With DFT (r2SCAN), we obtain for Mg4ZnO5 (R-3m) (at 3 GPa) a κl,avg (300 K) of 17.62 W m-1 K-1, an in-plane (⊥ c) lattice thermal conductivity at 300 K of 21.48 W m-1 K-1, a lattice contribution to the c-axis thermal conductivity at 300 K of 9.884 W m-1 K-1 and a direction-averaged lattice contribution to the thermal conductivity at 300 K with every element isotopically pure of 18.76 W m-1 K-1.
Calculations on LaN (F-43m) with DFT (r2SCAN) yield a κl,avg (300 K) of 35.25 W m-1 K-1 and a direction-averaged lattice contribution to the thermal conductivity at 300 K with every element isotopically pure of 35.26 W m-1 K-1.
With PET-OMat-S (machine-learned potential), we obtain for trigonal Ga2BP3 (#156) (biaxial ε∥ = -0.75%, (0001) plane) a κl,avg (300 K) of 28.38 W m-1 K-1, an in-plane (⊥ c) lattice thermal conductivity at 300 K of 28.07 W m-1 K-1, a lattice contribution to the c-axis thermal conductivity at 300 K of 28.99 W m-1 K-1 and a direction-averaged lattice contribution to the thermal conductivity at 300 K with every element isotopically pure of 29.74 W m-1 K-1.
Calculations on rhombohedral MgZnO2 (#160) (under an applied pressure of 5 GPa) with DFT (r2SCAN) yield a κl,avg (300 K) of 48.10 W m-1 K-1, an in-plane (⊥ c) lattice thermal conductivity at 300 K of 54.01 W m-1 K-1, a lattice contribution to the c-axis thermal conductivity at 300 K of 36.29 W m-1 K-1 and a direction-averaged lattice contribution to the thermal conductivity at 300 K with every element isotopically pure of 53.14 W m-1 K-1.
With PET-MAD-S 1.6 (machine-learned potential), we obtain for tetragonal HfSiO4 (#113) a κl,avg (300 K) of 6.999 W m-1 K-1, an in-plane (⊥ c) lattice thermal conductivity at 300 K of 6.740 W m-1 K-1, a lattice contribution to the c-axis thermal conductivity at 300 K of 7.516 W m-1 K-1 and a direction-averaged lattice contribution to the thermal conductivity at 300 K with every element isotopically pure of 7.026 W m-1 K-1. Experiment gives HfSiO4 (I41/amd) a thermal conductivity of 11 W/(m K) (polycrystal, 295 K).
With PET-MAD-S 1.6 (machine-learned potential), we obtain for orthorhombic Mg3ZnO4 (#65) (under an applied pressure of 8 GPa) a κl,avg (300 K) of 25.98 W m-1 K-1 and a direction-averaged lattice contribution to the thermal conductivity at 300 K with every element isotopically pure of 27.64 W m-1 K-1.
Calculations on monoclinic TiGeO4 (#13) with PET-OMat-S (machine-learned potential) yield a κl,avg (300 K) of 7.274 W m-1 K-1 and a direction-averaged lattice contribution to the thermal conductivity at 300 K with every element isotopically pure of 7.330 W m-1 K-1.
With PET-MAD-S 1.6 (machine-learned potential), we obtain for rhombohedral Al2AsSb (#160) (+1% uniaxial strain parallel to [11-20]) a κl,avg (300 K) of 37.87 W m-1 K-1, an in-plane (⊥ c) lattice thermal conductivity at 300 K of 40.55 W m-1 K-1, a lattice contribution to the c-axis thermal conductivity at 300 K of 32.52 W m-1 K-1 and a direction-averaged lattice contribution to the thermal conductivity at 300 K with every element isotopically pure of 38.55 W m-1 K-1.
Calculations on rhombohedral InGaZnO4 (#160) (biaxial ε∥ = +2%, (0001) plane) with PET-OMat-S (machine-learned potential) yield a κl,avg (300 K) of 11.16 W m-1 K-1, an in-plane (⊥ c) lattice thermal conductivity at 300 K of 12.69 W m-1 K-1, a lattice contribution to the c-axis thermal conductivity at 300 K of 8.112 W m-1 K-1 and a direction-averaged lattice contribution to the thermal conductivity at 300 K with every element isotopically pure of 11.32 W m-1 K-1.
Calculations on GaAs with PET-OMAD-S (machine-learned potential) yield a κl,avg (300 K) of 31.77 W m-1 K-1 and a direction-averaged lattice contribution to the thermal conductivity at 300 K with every element isotopically pure of 32.32 W m-1 K-1. As measured, it has a thermal conductivity of 46 W/(m K) (typical value).
Calculations on tetragonal Cd2ZnSe3 (#119) (under an applied pressure of 1.5 GPa) with PET-OMat-S+D3(BJ) (machine-learned potential) yield a κl,avg (300 K) of 3.890 W m-1 K-1, an in-plane (⊥ c) lattice thermal conductivity at 300 K of 4.350 W m-1 K-1 and a direction-averaged lattice contribution to the thermal conductivity at 300 K with every element isotopically pure of 3.954 W m-1 K-1. Measurements on Cd2ZnSe3 (alloy, P63mc) at ambient pressure find a thermal conductivity of 2.449 W/(m K) (295 K, photopyroelectric diffusivity and effusivity).
Calculations on tetragonal B7N5P2 (#119) (under an applied pressure of 20 GPa) with PET-OMat-S+D3(BJ) (machine-learned potential) yield a κl,avg (300 K) of 224.5 W m-1 K-1, an in-plane (⊥ c) lattice thermal conductivity at 300 K of 279.3 W m-1 K-1 and a direction-averaged lattice contribution to the thermal conductivity at 300 K with every element isotopically pure of 261.8 W m-1 K-1.
Calculations on trigonal Cd4Hg2SSe5 (#156) with DFT (r2SCAN) (remark: doubtful: two programs disagree under PBEsol) yield a κl,avg (300 K) of 1.153 W m-1 K-1, an in-plane (⊥ c) lattice thermal conductivity at 300 K of 1.384 W m-1 K-1, a lattice contribution to the c-axis thermal conductivity at 300 K of 0.692 W m-1 K-1 and a direction-averaged lattice contribution to the thermal conductivity at 300 K with every element isotopically pure of 1.163 W m-1 K-1.
Calculations on ZnO ([0001]–[11-20] shear strain: +4.5%) with DFT (r2SCAN) yield a κl,avg (300 K) of 45.62 W m-1 K-1, an in-plane (⊥ c) lattice thermal conductivity at 300 K of 43.92 W m-1 K-1, a lattice contribution to the c-axis thermal conductivity at 300 K of 49.02 W m-1 K-1 and a direction-averaged lattice contribution to the thermal conductivity at 300 K with every element isotopically pure of 50.64 W m-1 K-1. As measured, unstrained ZnO (P63mc) has a thermal conductivity of 54 W/(m K) (single crystal, along c, 300 K). As measured, unstrained ZnO (hexagonal, P63mc) has a thermal conductivity of 54 W/(m K) (300 K, mean over crystal axes). As measured, unstrained ZnO (wurtzite, P63mc) has a thermal conductivity of 60 W/(m K) (in the basal plane).
Calculations on SnSiO4 (Cmmm) with PET-OMat-S (machine-learned potential) yield a κl,avg (300 K) of 23.83 W m-1 K-1 and a direction-averaged lattice contribution to the thermal conductivity at 300 K with every element isotopically pure of 24.66 W m-1 K-1.
Calculations on tetragonal Cd2SeS (#115) (3/3 superlattice) with DFT (PBEsol) (remark: doubtful: the k-mesh, or the interpolation on it, may be too coarse) yield a κl,avg (300 K) of 6.932 W m-1 K-1, a lattice contribution to the c-axis thermal conductivity at 300 K of 6.146 W m-1 K-1 and a direction-averaged lattice contribution to the thermal conductivity at 300 K with every element isotopically pure of 7.101 W m-1 K-1.
With PET-OMAD-S (machine-learned potential), we obtain for tetragonal MgZn4O5 (#139) (biaxial ε∥ = +1.5%, (100) plane) a κl,avg (300 K) of 5.568 W m-1 K-1, an in-plane (⊥ c) lattice thermal conductivity at 300 K of 6.031 W m-1 K-1 and a direction-averaged lattice contribution to the thermal conductivity at 300 K with every element isotopically pure of 5.607 W m-1 K-1.
Calculations on orthorhombic MgCd2Hg2Te5 (#44) with DFT (PBEsol) (remark: doubtful) yield a κl,avg (300 K) of 1.335 W m-1 K-1.
With PET-OMat-S (machine-learned potential), we obtain for wurtzite BN a κl,avg (300 K) of 620.4 W m-1 K-1, an in-plane (⊥ c) lattice thermal conductivity at 300 K of 637.7 W m-1 K-1, a lattice contribution to the c-axis thermal conductivity at 300 K of 585.8 W m-1 K-1 and a direction-averaged lattice contribution to the thermal conductivity at 300 K with every element isotopically pure of 1162 W m-1 K-1. In the lab, BN (cubic, F-43m) shows a thermal conductivity of 6 W/(cm K) (300 K). In the lab, BN (hexagonal (α-BN), P63/mmc) shows a thermal conductivity of 2.9 W/(m K) (along c). In the lab, BN (hexagonal, P63/mmc) shows a thermal conductivity of 400 W/(m K) (in the basal plane).
With PET-MAD-S 1.6 (machine-learned potential), we obtain for tetragonal BNbO4 (#141) a κl,avg (300 K) of 36.13 W m-1 K-1, an in-plane (⊥ c) lattice thermal conductivity at 300 K of 31.68 W m-1 K-1, a lattice contribution to the c-axis thermal conductivity at 300 K of 45.04 W m-1 K-1 and a direction-averaged lattice contribution to the thermal conductivity at 300 K with every element isotopically pure of 36.32 W m-1 K-1.
Calculations on LiBa2CuSb2 (P-6m2) with DFT (r2SCAN) (remark: doubtful: two programs disagree under PBEsol) yield a κl,avg (300 K) of 2.384 W m-1 K-1, an in-plane (⊥ c) lattice thermal conductivity at 300 K of 2.507 W m-1 K-1, a lattice contribution to the c-axis thermal conductivity at 300 K of 2.138 W m-1 K-1 and a direction-averaged lattice contribution to the thermal conductivity at 300 K with every element isotopically pure of 2.427 W m-1 K-1.
Calculations on zinc-blende GaN (#216) with DFT (PBEsol) yield a κl,avg (300 K) of 206.9 W m-1 K-1 and a direction-averaged lattice contribution to the thermal conductivity at 300 K with every element isotopically pure of 288.3 W m-1 K-1. As measured, GaN (wurtzite, P63mc) has a thermal conductivity of 2 W/(cm K).
Calculations on RbBiO2 (C2/c) with PET-OMAD-S (machine-learned potential) yield a κl,avg (300 K) of 1.478 W m-1 K-1 and a direction-averaged lattice contribution to the thermal conductivity at 300 K with every element isotopically pure of 1.480 W m-1 K-1.
With PET-OMat-S (machine-learned potential), we obtain for rhombohedral MgSiO3 (#161) (under an applied pressure of 1.5 GPa) a κl,avg (300 K) of 16.21 W m-1 K-1, an in-plane (⊥ c) lattice thermal conductivity at 300 K of 16.64 W m-1 K-1, a lattice contribution to the c-axis thermal conductivity at 300 K of 15.35 W m-1 K-1 and a direction-averaged lattice contribution to the thermal conductivity at 300 K with every element isotopically pure of 16.43 W m-1 K-1. Experiment gives MgSiO3 (enstatite, Pbca) at ambient pressure a thermal conductivity of 4.5 W/(m K) (298 K, average of literature measurements, mostly 20-35 C), a thermal conductivity of 4.34 W/(m K) (293 K) and a thermal conductivity of 4.47 W/(m K) (293 K).